r2SCAN meta-GGA predicts that RbKP$_{6}$ in P4/mcc, tetragonal has a cell volume per atom of 32.4 Å³ per atom.

WC predicts that RbCaVI2Cl4 in C2 (spins alternating (010) planes) has a total magnetic moment per atom of 0.00 Bohr magnetons per atom.

PET-OMat-S (machine-learned potential) predicts that WAu$_{4}$ in I4/m, tetragonal has a K$_{0}$ of 162 GPa.

r2SCAN+rVV10 predicts that MgSn$_{2}$Cl$_{6}$ in C2/m, monoclinic has a D$_{calc}$ of 3.322 g/cm^3, a nearest-neighbor distance averaged over all atoms of 2.576 Å, a lattice constant a of 15.97 Å, a b of 3.883 Å, a unit-cell edge length c of 7.650 Å and a β (conventional cell) of 90.92 deg.

PET-OMAD-S (machine-learned potential) gives Lu4SnTe4 in C2/m a lowest zone-center optical phonon frequency (negative if imaginary) of 29.41 cm⁻¹.

rev-vdW-DF2 gives C$_{3}$H$_{12}$GaN in R3m, rhombohedral (under 6 GPa) a cell volume per atom of 7.1 Å³ per atom. Measurements on C3H12GaN (R3m) at ambient pressure find a volume of 9.78 Å³/atom (150 K, diffraction).

r2SCAN+SOC predicts that Mg3Ag4Al in I4/mmm (on the lattice of Mg3Pd4Al) has a DOS within ~0.2 eV of E$_{F}$ of 0.199 states/eV per atom.

r2SCAN+D3(BJ)+SOC predicts that C$_{6}$H$_{4}$BCl$_{3}$N$_{2}$Se in C2/m, monoclinic (remark: doubtful) has a hole effective mass m$_{h}$* harmonically averaged over directions of 2.422 m₀.

r2SCAN+D3(BJ) predicts that Hf$_{2}$Sn$_{3}$S$_{6}$Se$_{4}$ in P3m1, trigonal (under 3 GPa) has a cell volume per atom of 22.1 Å³ per atom.

vdW-DF2 gives CI2OS in P21/c (remark: doubtful) a conduction-band effective mass of 0.75 m₀.

r2SCAN meta-GGA gives Ti$_{6}$CoAu in I4/mmm, tetragonal a K$_{0}$ of 138 GPa.

HSE06 hybrid DFT predicts that Fe$_{6}$C$_{3}$N$_{2}$ in R-3m, rhombohedral (under 6 GPa) has a cell volume per atom of 8.6 Å³ per atom.

r2SCAN meta-GGA predicts that TaNb$_{3}$Fe$_{8}$ in R3m, rhombohedral (FM) has an E$_{f}$ of -0.04 eV atom⁻¹.

PET-OMat-S (machine-learned potential) predicts that C4H7BrINTe2 in Cc (+2% uniaxial strain along [001]) has a cell volume per atom of 18.7 Å³ per atom.

MACE-MPA-0+D3(BJ) (machine-learned potential) predicts that NdHI$_{2}$ in R3m, rhombohedral (remark: not the ground state) has a K$_{0}$ of 20 GPa.

r2SCAN+D3(BJ)-ATM predicts that Sc$_{3}$Hf$_{2}$N$_{4}$ in R-3m, rhombohedral has a DOS within ~0.2 eV of E$_{F}$ of 0.315 states/eV per atom.